According to PBEsol, Nb₃VO₈ (Cmmm, No. 65) has an average volume per atom of 11 Å^3/atom.
At the revPBE+D3(BJ) level, rock-salt AgI shows a mh* (harmonic average over directions) of 0.393 m_0.
According to SevenNet-l3i5+D3(BJ) (machine-learned potential), CdHgSe2 (P-4m2) (+1% biaxial strain in the (001) plane, other dimensions held) has an E_strained − E_unstrained of 1.833 meV/atom and a mean in-plane stress σ∥ (positive = tensile) of 0.982 GPa.
At the PBEsol level, ordered ZnS₀.₂Se₀.₈ (I-4m2, No. 119) shows a mh* (harmonic average over directions) of 0.245 m_0.
At the rev-vdW-DF2 level, Ca₃Ga₈ (Immm, No. 71) shows a near-Fermi-level density of states (DOS, window half-width ≈ 0.4 eV) of 0.350 states/eV per atom.
At the SCAN level, β-Fe2PO5 (I41/amd) shows a largest on-site spin moment of 3.899 μB. Experimentally, Fe2PO5 (Pnma) has an ordered moment of 4.22 μB (for Fe, the larger of two iron sites, at 12.1 K).
At the PBE level, PbSnO₃ (Amm2, No. 38) shows a ρ_calc of 8.718 g/cc, an average nearest-neighbor distance of 2.121 Å, an a-axis lattice constant of 4.119 Å, a b-axis lattice constant of 5.851 Å, a length of lattice vector c of 5.910 Å and a ⟨dNN⟩ (Sn site, 6-fold coordination) of 2.084 Å. As measured, PbSnO3 (phase not stated) has a density of 8.1 g/cm³.
At the revTPSS level, Hf₂CoNiSi₂ (R3m, No. 160) (+0.5% uniaxial deformation along [0001]) shows a magnetization M of 0.1 μB/atom.
At the CHGNet 0.3.0+D3(BJ) (machine-learned potential) level, Cu₃AgBr₄ (P-43m, No. 215) (-1% (001) biaxial strain) shows an E_strained − E_unstrained of -0.063 meV/atom and a mean in-plane stress σ∥ (positive = tensile) of -0.005 GPa.
At the WC level, a sheet of HfZrSnSe6 shows an electron affinity of 5.7 eV.
According to PET-OMAD-S (machine-learned potential), ordered Ga₀.₅Al₀.₅As (P-4m2, No. 115) (-3% (001) biaxial strain) has an average volume per atom of 22 Å^3/atom.
At the PBE level, ordered In₀.₅Al₀.₅N (P3m1, No. 156) (using the ScAlN₂ cell parameters) shows an average nearest-neighbor distance of 1.950 Å and a ⟨dNN⟩ (In site, 4-fold coordination) of 2.092 Å.